{"compound": "monoclinic FeS4Ti2", "space_group": "C2/m", "system": "biaxially strained by +3% in the (001) plane", "method": "DFT (PBEsol)", "volume [Å³/atom]": 15.3}
{"compound": "AuCu2Pt", "space_group": "F-43m", "method": "rVV10", "volume [Å³/atom]": 15.2}
{"compound": "monoclinic NbP2Ta", "space_group": "Pc", "system": "+2% biaxial strain parallel to (001), zero out-of-plane strain", "method": "DFT (PBEsol)", "lowest q = 0 optical phonon frequency ν_opt (minus sign if imaginary) [cm-1]": 129.4}
{"compound": "L12 Fe3Ni", "space_group": "Pm-3m", "method": "DFT (PBE)", "remark": "doubtful", "ΔHf [eV atom⁻¹]": 0.03}
{"compound": "In2AlP3", "space_group": "P-3m1", "system": "P3m1 order with 17% unlike pairs", "method": "DFT (PBE)", "density of states N(E) averaged over approximately EF ± 0.4 eV [states/eV per atom]": 0.399, "energy per atom referenced to the P-3m1-ordered phase with 33% unlike pairs [meV/atom]": 4.734}
{"compound": "cubic AlCd", "space_group": "Pm-3m", "method": "rSCAN", "theoretical band gap Eg [eV]": 0.00}
{"compound": "monoclinic Li4Mn3Nb3O16Te2", "space_group": "Cm", "system": "ε_[010] = +2.4%, uniaxial", "method": "DFT (r2SCAN)", "remark": "not the ground state", "maximum first-shell bond length around manganese [Å]": 2.267, "mean lateral strain ε_lat [%]": -0.698}
{"compound": "orthorhombic HfNb3O8", "space_group": "Immm", "method": "MACE-MPA-0 (machine-learned potential)", "ΔHf [eV atom⁻¹]": -2.83}
{"compound": "tetragonal HgNaP", "space_group": "P4/nmm", "method": "DFT (PBE)", "lowest q = 0 optical phonon frequency ν_opt (minus sign if imaginary) [cm-1]": 34.60}
{"compound": "tetragonal MoO6W", "space_group": "P4mm", "method": "CHGNet 0.3.0 (machine-learned potential)", "volume [Å³/atom]": 14.5}
{"compound": "orthorhombic As3Ga4P", "space_group": "Amm2", "method": "DFT (PBE)", "harmonic mean of the directional hole effective masses [m0]": 0.077}
{"compound": "HfS2Se2Zr", "system": "nanosheet, +2% equibiaxial in-plane strain", "method": "DFT (PBE)", "remark": "doubtful", "electron affinity (EA) [eV]": 5.09}
{"compound": "cubic C3GeNb4", "space_group": "P-43m", "method": "PET-OMat-S (machine-learned potential)", "elastic stiffness c11 [GPa]": 185.2, "elastic stiffness c12 [GPa]": 134.3, "elastic stiffness c44 [GPa]": -98.65}
{"compound": "WO3", "space_group": "Pm-3m", "system": "-1% uniaxial strain along [001]", "method": "HSE06@PBE", "theoretical band gap Eg [eV]": 2.15, "observed": "unstrained WO3 (phase not stated): band gap 2.6 eV (direct)"}
{"compound": "tetragonal Cr3Ga4Pt9", "space_group": "P4/mmm", "method": "DFT (PBE)", "volume [Å³/atom]": 15.0}
{"compound": "Sr2HfZrO6", "space_group": "P4/m", "method": "MACE-MPA-0 (machine-learned potential)", "B0 [GPa]": 149}
{"compound": "CuInSe2", "space_group": "Pmn21", "method": "DFT (PBE)", "volume [Å³/atom]": 25.6, "observed": "CuInSe2 (I-42d): volume 24.24 Å³/atom (diffraction)"}
{"compound": "hexagonal NbS4W", "space_group": "P-6m2", "method": "rev-vdW-DF2", "density of states N(E) averaged over approximately EF ± 0.2 eV [states/eV per atom]": 0.449}
{"compound": "tetragonal AlCu", "space_group": "P4/mmm", "method": "PET-OMat-S (machine-learned potential)", "remark": "doubtful: it relaxed to a cell whose proportions differ from the given one's by over 8%", "volume [Å³/atom]": 13.3, "observed": "AlCu (C2/m): volume 14.03 Å³/atom (diffraction)"}
{"compound": "cubic aluminum nitride (AlN)", "space_group": "F-43m", "method": "DFT (r2SCAN)", "volume [Å³/atom]": 10.4, "observed": "AlN (P63mc): volume 10.43 Å³/atom (diffraction)"}
{"compound": "trigonal C3NbW2", "space_group": "P-3m1", "method": "MACE-MPA-0 (machine-learned potential)", "volume [Å³/atom]": 10.8}
{"compound": "orthorhombic Ge3O8Sn", "space_group": "Cmmm", "method": "DFT (PBEsol)", "effective mass of electrons [m0]": 0.16}
{"compound": "rhombohedral PtS7SeSn3", "space_group": "R3m", "system": "ε_[0001] = -0.5%, uniaxial", "method": "HSE06@PBE", "theoretical band gap Eg [eV]": 1.44}
{"compound": "In4SSe5", "system": "nanosheet", "method": "HSE06@PBE", "electron affinity (EA) [eV]": 5.61}
{"compound": "SnSi2Ge3", "space_group": "Imm2", "system": "-1% uniaxial strain along [010]", "method": "MACE-MPA-0 (machine-learned potential)", "volume [Å³/atom]": 23.7}
{"compound": "tetragonal MgSe2Zn", "space_group": "P-4m2", "method": "HSE06@PBE", "theoretical band gap Eg [eV]": 2.65}
{"compound": "Tl2Ga2SeTe3", "space_group": "Fmm2", "system": "+0.75% uniaxial strain along [100]", "method": "DFT (PBEsol)", "theoretical minimum direct band gap [eV]": 0.196}
{"compound": "orthorhombic S4SnTi", "space_group": "Imma", "system": "biaxially strained by -4.5% in the (001) plane", "method": "DFT (PBE)", "unit-cell parameter a [Å]": 6.666, "length of lattice vector b [Å]": 7.101, "c lattice constant [Å]": 10.79, "ρ_calc [g/cc]": 3.834, "average distance from each atom to its closest neighbor [Å]": 2.465, "minimum first-shell distance around Sn [Å]": 2.527}
{"compound": "NaCl-type manganese telluride", "method": "LAK", "remark": "not the ground state", "density of states N(E) averaged over approximately EF ± 0.2 eV [states/eV per atom]": 0.092, "spin polarisation near the Fermi level [%]": 97.96, "max. atomic spin moment ms [Bohr magnetons]": 4.515, "observed": "MnTe (hexagonal NiAs type, P63/mmc): ordered moment 4.8 μB (for Mn, neutron diffraction)"}
{"compound": "monoclinic O6Si2Sn", "space_group": "C2", "method": "DFT (PBE)", "minimum first-shell distance around Si [Å]": 1.630, "maximum first-shell bond length around silicon [Å]": 1.642}
{"compound": "orthorhombic magnesium metasilicate (MgSiO3)", "space_group": "Pmn2_1", "system": "pressurized to 2 GPa", "method": "PET-OMAD-S (machine-learned potential)", "volume [Å³/atom]": 12.9, "observed": "MgSiO3 (Pbca) at ambient pressure: volume 10.42 Å³/atom (diffraction)"}
{"compound": "monoclinic hafnium germanate (HfGeO4)", "space_group": "P2/c", "method": "SevenNet-l3i5+D3(BJ) (machine-learned potential)", "ΔHf [eV atom⁻¹]": -2.56}